DFT results

Q: What does optB88-vdW give for Sr2Co2O5 (Ima2)?
A: The spin moment of Co is 2.45 μB and the spin moment of O is 0.35 μB.
In the lab, it shows an ordered moment of 3.12 μB (for Co, give or take 0.13, the larger of two, on the octahedral site, at 10 K, by neutron diffraction, on a powder).

Task: estimate the BLYP result for Heusler Co₂FeSi.
Answer: spin moment of Co 1.37 μB and spin moment of Fe 2.79 μB
Measurements on it find an ordered moment of 1.2 μB (L2_1 full Heusler, for Co, 300 K, XMCD at L2) and an ordered moment of 2.6 μB (L2_1 full Heusler, for Fe, 300 K, XMCD at L2).

Q: What does BLYP give for cubic Co₂MnGe (No. 225)?
A: The spin moment of Co is 1.02 μB and the spin moment of Mn is 3.02 μB.
Experimentally, Co2MnGe (Fm-3m) has an ordered moment of 0.75 μB (for Co, spin moment, neutron scattering) and an ordered moment of 3.61 μB (for Mn, spin moment, neutron scattering).

Q: What does B3LYP give for cubic Co₂FeGa (No. 225)?
A: The spin moment of Co is 1.29 μB and the spin moment of Fe is 3.08 μB.

Task: estimate the MS2 result for cubic Co₃O₄.
Answer: spin moment of Co 2.31 μB
As measured, Co3O4 (Fd-3m) has an ordered moment of 3.02 μB (normal spinel, for Co).

Task: estimate the HSE06 result for Co₃Al₂Si₃O₁₂ garnet.
Answer: spin moment of Co 2.69 μB

Task: estimate the r²SCAN0 result for tetragonal CoGa₃ (No. 136).
Answer: spin moment of Co 1.27 μB

Task: estimate the r²SCAN+rVV10 result for rhombohedral CoTiO₃ (No. 148).
Answer: spin moment of Co 2.52 μB
In experiments on it, the ordered moment is 3.08 μB (for Co, at 1.5 K, by neutron diffraction, on a powder).

Task: estimate the PBE result for orthorhombic CoGa₂O₄ (No. 74).
Answer: spin moment of Co 2.43 μB

Task: estimate the HSEsol result for hexagonal LuCo₃B₂ (No. 191).
Answer: spin moment of Co 0.96 μB

Q: What does PBE0 give for cubic Co₂MnSn (No. 225)?
A: The spin moment of Co is 1.75 μB and the spin moment of Mn is 4.03 μB.
Measurements on it find an ordered moment of 0.75 μB (L2_1, for Co) and an ordered moment of 4 μB (L2_1, for Mn).

Task: estimate the LDA result for full-Heusler Co₂TiGa.
Answer: spin moment of Co 0.39 μB

Q: What does PBE+D3 give for Heusler Co₂MnSi (No. 225)?
A: The spin moment of Co is 1.08 μB and the spin moment of Mn is 2.86 μB.
As measured, Co2MnSi (Fm-3m) has an ordered moment of 0.75 μB (Heusler, for Co) and an ordered moment of 3.6 μB (L21, for Mn).

Task: estimate the PBE result for Co3S4 (Fd-3m).
Answer: spin moment of Co 0.00 μB

Task: estimate the r²SCAN+rVV10 result for tetragonal LaCoGe₃ (No. 107).
Answer: spin moment of Co 0.00 μB

Task: estimate the HSE06 result for Co2TiSi (Fm-3m).
Answer: spin moment of Co 1.41 μB and spin moment of Ti 0.39 μB

Q: What does r²SCAN+rVV10 give for rocksalt CoO?
A: The spin moment of Co is 2.50 μB.
Measurements on CoO (Fm-3m) find an ordered moment of 3.8 μB (NaCl type, for Co, extrapolated to 0 K).

Q: What does HSE06+D3 give for trirutile CoTa₂O₆ (remark: D3 may have made this false)?
A: The spin moment of Co is 2.63 μB.

Q: What does BLYP give for CoPt3 (Pm-3m)?
A: The spin moment of Co is 2.12 μB and the spin moment of Pt is 0.11 μB.
When CoPt3 (Pm-3m) is measured, the ordered moment is 1.64 μB (Cu3Au type, for Co, atomically ordered) and the ordered moment is 0.26 μB (for Pt, polarized neutron diffraction).

Q: What does PBE0 give for cubic Co₂VGa (No. 225)?
A: The spin moment of Co is 1.57 μB and the spin moment of V is 0.75 μB.

Q: What does r²SCAN+D4 give for LuCoC2 (Amm2)?
A: The spin moment of Co is 0.00 μB.

Task: estimate the LAK result for CoP (Pnma).
Answer: spin moment of Co 0.40 μB

Q: What does r²SCANh give for CoS2 (Pa-3)?
A: The spin moment of Co is 1.18 μB.
Experimentally, it has an ordered moment of 0.85 μB (for Co, neutron diffraction).

Task: estimate the OFR2 result for shandite-type Co₃Sn₂S₂.
Answer: spin moment of Co 0.38 μB
When Co3Sn2S2 (R-3m) is measured, the ordered moment is 0.28 μB (for Co, roughly, at 8 K, by neutron diffraction, on co-aligned single crystals).

Q: What does r²SCAN+D3 give for Heusler Co₂TiAl?
A: The spin moment of Co is 1.07 μB.
As measured, it has an ordered moment of 0.35 μB (for Co).

Task: estimate the BLYP result for hexagonal YCo₃B₂ (No. 191).
Answer: spin moment of Co 0.00 μB

Task: estimate the optB88-vdW result for CoSb2O6 (P42/mnm).
Answer: spin moment of Co 2.48 μB
Experiment gives CoSb2O6 (P42/mnm) an ordered moment of 3.3 μB (powder, for Co, neutron diffraction).

Task: estimate the PBE+D3 result for tetragonal CoF₂ (No. 136) (remark: D3 may have made this false).
Answer: spin moment of Co 2.51 μB
Experimentally, CoF2 (P42/mnm) has an ordered moment of 2.57 μB (rutile, powder, for Co, neutron diffraction).

Task: estimate the PBE+D3 result for C15 TaCo₂.
Answer: spin moment of Co 0.33 μB

Q: What does r²SCAN0 give for trigonal CoBr₂ (No. 164)?
A: The spin moment of Co is 2.73 μB.
Experiment gives it an ordered moment of 2.8 μB (hexagonal, for Co, neutron diffraction).

Task: estimate the optB86b-vdW result for CoCr₂O₄ spinel.
Answer: spin moment of Co 2.21 μB and spin moment of Cr 2.30 μB